Computed values

MnVO₄ [Cmmm, #65]
functional: MACE-MPA-0 (machine-learned potential)
VRH shear modulus G: 71.71 GPa
Hill Young's modulus EH: 183.7 GPa
νH: 0.281
aggregate compressional wave velocity VP: 7.363 km s⁻¹
aggregate shear-wave velocity VS: 4.065 km s⁻¹
Debye temperature derived from elastic moduli: 609.5 K

Sn₂GePb₇ [Imm2, #44]
functional: DFT-LDA
N(E) within ~0.2 eV of EF: 0.180 states/eV per atom

V₂Re₃CoGa₂ [R3m, #160]
functional: revTPSS
remark: doubtful: it includes the strain energy of another functional's geometry
E_f: -0.14 eV per atom

TaNb₃N₄ [Imm2, #44], under biaxial strain of -1.2% in the (001) plane
functional: DFT (PBEsol)
maximum distance from Nb to its first-shell neighbors: 2.199 angstrom
(001) out-of-plane strain: 0.765 %

IrS2 [Pa-3]
functional: r2SCAN meta-GGA
N(E) within ~0.4 eV of EF: 0.649 states/eV per atom

W₂MoSi₆ [I4/mmm, #139]
functional: r2SCAN meta-GGA
N(E) within ~0.2 eV of EF: 0.072 states/eV per atom

Zn₂STe [P4̄m2, #115]
functional: DFT (PBE)
atomic volume: 24.6 Å^3/atom

LuF₃ [P3̄c1, #165], +3.6% uniaxial deformation along [0001], cell otherwise fixed
functional: HSE06@PBE
calculated energy band gap: 10.33 eV

MgGd2Ge2 [P4/mbm]
functional: DFT (PBEsol)
a-axis length: 7.254 angstrom
unit-cell parameter c: 4.224 angstrom
density: 7.234 g/cm³
⟨dNN⟩: 2.760 angstrom
shortest Gd nearest-neighbour distance: 2.946 angstrom
maximum distance from Gd to its first-shell neighbors: 3.778 angstrom
observed: a = 7.291, c = 4.283 Å (diffraction)

Ti3Hf2C2N3 [R3m], -1.2% biaxial strain in the (0001) plane
functional: r2SCAN meta-GGA
N(E) within ~0.2 eV of EF: 0.257 states/eV per atom
energy difference ΔE with respect to the unstrained lattice: 5.758 meV/atom
⟨σ∥⟩ (tension positive): -7.230 GPa

ZrNi [Pnma]
functional: DFT (PBEsol)
N(E) within ~0.2 eV of EF: 0.736 states/eV per atom
melting point: 1504 K
observed: ZrNi (B33 (CrB type), Cmcm): melting point = 1533 K

TiSiC2 [R3m]
functional: DFT (PBE)
remark: without LO-TO splitting
highest Γ-point phonon frequency: 739 cm-1